We ran PBEsol on Nb3BaO8 (space group C2/m) and found that its volume is 17.3 Å³/atom. We ran r2SCAN on La2VNiO6 (space group R-3) (-1% biaxial strain in the (0001) plane) (remark: not the ground state) and found that its volume is 11.7 Å³/atom. When Al8IrCu3 (space group Pm-3m) is calculated with r2SCAN, the volume is 16.1 Å³/atom. When HfVSn2S8 (space group P3m1) is calculated with rev-vdW-DF2, the volume is 21.4 Å³/atom. When WV3Ta2 (space group R-3m) ((11-20) plane strained biaxially by +2%) is calculated with PBEsol, the volume is 15.5 Å³/atom. We ran PBEsol on Bi4SrBaO12 (space group C2/m) ((001) plane strained biaxially by -1.6%) and found that its volume is 16.4 Å³/atom. When Sb (space group Im-3m) (at 4 GPa) is calculated with PBEsol, the volume is 24.7 Å³/atom. Experiment gives Sb (R-3m) at ambient pressure a volume of 30.21 Å³/atom (299 K, diffraction). When MoTa2Ti (space group Fm-3m) is calculated with PET-MAD-S 1.6 (machine-learned potential), the volume is 17.1 Å³/atom. We ran r2SCAN on Zn2BaAs2 (space group P-3m1) ((0001) plane strained biaxially by +1%) and found that its volume is 24.5 Å³/atom. Measurements on unstrained Zn2BaAs2 (Pnma) find a volume of 23.19 Å³/atom (diffraction). We ran EAM (force field) on Au8Fe (space group I4/mmm) and found that its volume is 16.3 Å³/atom. When Ga2PbZnBa (space group Imm2) is calculated with HSE12s, the volume is 25.4 Å³/atom. We ran rMS-RPBEl on Au3Cu (space group Pmmn) and found that its volume is 15.9 Å³/atom. As measured, Au3Cu (Pm-3m) has a volume of 17.07 Å³/atom (diffraction).